formula; space group; case; theory; remark; result; experiment
CaLa3Pt2Si2; P1; -; r2SCAN; -; "density of states within about 0.4 eV of the Fermi level 0.694 states/eV per atom; energy relative to the Pm order 3.414 meV/atom"; -
C10H6Br2AgCl4N2; P-1; at 1 GPa; MS1; doubtful: the average over energy may be far from the value at the Fermi level itself, and can even change the other way; density of states within about 0.4 eV of the Fermi level 0.113 states/eV per atom; -
Ga4InHgSe8; P-42m; -; LDA; -; density of states within about 0.4 eV of the Fermi level 0.269 states/eV per atom; -
InMn2Ta; P4/mmm; no spin; PBEsol; -; "density of states within about 0.4 eV of the Fermi level 1.555 states/eV per atom; energy relative to the ferromagnetic start 118.4 meV per Mn atom"; -
Al7Ti2Pt5; Cmmm; -; r2SCAN; -; density of states within about 0.4 eV of the Fermi level 0.401 states/eV per atom; -
Pd3Al; Pm-3m; on the lattice of CrPd3; PBEsol; -; density of states within about 0.4 eV of the Fermi level 0.721 states/eV per atom; -
Ge5Si4C3; Pm; +1.8% shear strain between [001] and [010]; rMS-RPBEl; -; density of states within about 0.4 eV of the Fermi level 0.072 states/eV per atom; -
ZrRuCoGe; P4/nmm; -; r2SCAN; -; "density of states within about 0.4 eV of the Fermi level 0.510 states/eV per atom; energy relative to the F-43m order 10.06 meV/atom"; -
NbTe2; P63/mmc; +1% biaxial strain in the (0001) plane; HSE06+D3(BJ); -; density of states within about 0.4 eV of the Fermi level 0.556 states/eV per atom; -
In3Pd4; R-3; +2.25% uniaxial strain along [1-100], other dimensions held; PBEsol; -; "density of states within about 0.4 eV of the Fermi level 0.371 states/eV per atom; energy relative to the unstrained cell 4.659 meV/atom; uniaxial stress, positive in tension 3.699 GPa"; -
V11Ni; Immm; -; HSE06; -; density of states within about 0.4 eV of the Fermi level 0.796 states/eV per atom; -
HfCuPb; Pnma; +2% biaxial strain in the (100) plane; MS-B86bl; -; density of states within about 0.4 eV of the Fermi level 0.519 states/eV per atom; -
RhIr2Te8; P-1; -; HSE06; -; density of states within about 0.4 eV of the Fermi level 0.274 states/eV per atom; -
V3Pd7; C2/m; spins ferromagnetic; LDA; -; "density of states within about 0.4 eV of the Fermi level 1.119 states/eV per atom; spin polarisation near the Fermi level 43.36 %; largest spin moment on one atom 1.258 μB"; -
Cu5Fe3; P2/m; at 8 GPa; HSE06; doubtful: the run may have ended in a false, metastable or unconverged electronic or spin state; "density of states within about 0.4 eV of the Fermi level 0.315 states/eV per atom; largest spin moment on one atom 3.300 μB"; -
TaMg2O3; C2/m; -; vdW-DF-C09; doubtful: a missing or small moment may come from starting with too little spin, or none; density of states within about 0.4 eV of the Fermi level 0.309 states/eV per atom; -
WIr2Co; I4/mmm; spins parallel; MS1; -; "density of states within about 0.4 eV of the Fermi level 0.498 states/eV per atom; spin polarisation near the Fermi level -5.73 %; largest spin moment on one atom 1.765 μB"; -
Fe2S3N; Cc; -; r2SCAN; -; "density of states within about 0.4 eV of the Fermi level 0.183 states/eV per atom; spin polarisation near the Fermi level -67.07 %; largest spin moment on one atom 0.480 μB; energy relative to the Pm order -21.23 meV/atom"; -
Al5InP3Sb3; P3m1; -0.8% biaxial strain in the (0001) plane; PBEsol; -; "density of states within about 0.4 eV of the Fermi level 0.101 states/eV per atom; energy relative to the unstrained cell 1.237 meV/atom; mean in-plane stress, positive in tension -1.001 GPa"; -
Y3P2Bi; P-3m1; on the lattice of Y3As2Bi; HSE06; -; density of states within about 0.4 eV of the Fermi level 0.149 states/eV per atom; -
Zn2Au2Pb3P4; P-3m1; -; PBEsol; -; density of states within about 0.4 eV of the Fermi level 0.195 states/eV per atom; -
Mn2AlB2 MAB phase; Cmmm; spins up-up-down; OFR2; -; "density of states within about 0.4 eV of the Fermi level 0.508 states/eV per atom; spin polarisation near the Fermi level 18.24 %; largest spin moment on one atom 0.370 μB"; Mn2AlB2 (Cmmm): ordered moment 0.71 μB (for Mn, at 1.6 K, by neutron diffraction)
Ga10Cu3FeBa2; Cm; at 10 GPa; PBEsol; -; density of states within about 0.4 eV of the Fermi level 0.361 states/eV per atom; -
Re3Pd5; P2/m; on the lattice of Mn3Pd5; vdW-DF2; -; density of states within about 0.4 eV of the Fermi level 1.139 states/eV per atom; -
MnNi2As; P4/mmm; -1.6% biaxial strain in the (001) plane; r2SCAN; -; "density of states within about 0.4 eV of the Fermi level 0.550 states/eV per atom; spin polarisation near the Fermi level -15.63 %; largest spin moment on one atom 3.634 μB; energy relative to the unstrained cell 3.363 meV/atom; mean in-plane stress, positive in tension -3.013 GPa"; -
CoFeBa6C8; P-1; -; HSE06; -; "density of states within about 0.4 eV of the Fermi level 0.307 states/eV per atom; spin polarisation near the Fermi level -6.97 %; largest spin moment on one atom 2.306 μB"; -
Y4BSeS2; Imma; Imma order with 46% unlike pairs; HISS; -; density of states within about 0.4 eV of the Fermi level 0.221 states/eV per atom; -
Ir6FeW; P4/mmm; -; HSE06; -; "density of states within about 0.4 eV of the Fermi level 0.415 states/eV per atom; largest spin moment on one atom 3.759 μB"; -
Sn2Ni2Np; I4/mmm; -; HLE17; -; "density of states within about 0.4 eV of the Fermi level 1.050 states/eV per atom; largest spin moment on one atom 4.447 μB"; -
Mn3V6TiZr2; Immm; +1% uniaxial strain along [001], other dimensions held; r2SCAN; -; "density of states within about 0.4 eV of the Fermi level 1.008 states/eV per atom; energy relative to the unstrained cell 1.387 meV/atom; uniaxial stress, positive in tension 2.928 GPa"; -
Ag2AlRu6Nb3; Immm; -; r2SCAN; doubtful: the average over energy may be far from the value at the Fermi level itself, and can even change the other way; density of states within about 0.4 eV of the Fermi level 0.829 states/eV per atom; -
Sn5Se6; R-3m; +2% biaxial strain in the (0001) plane, other dimensions held; r2SCAN+rVV10; -; "density of states within about 0.4 eV of the Fermi level 0.431 states/eV per atom; energy relative to the unstrained cell 6.481 meV/atom; mean in-plane stress, positive in tension 1.901 GPa"; -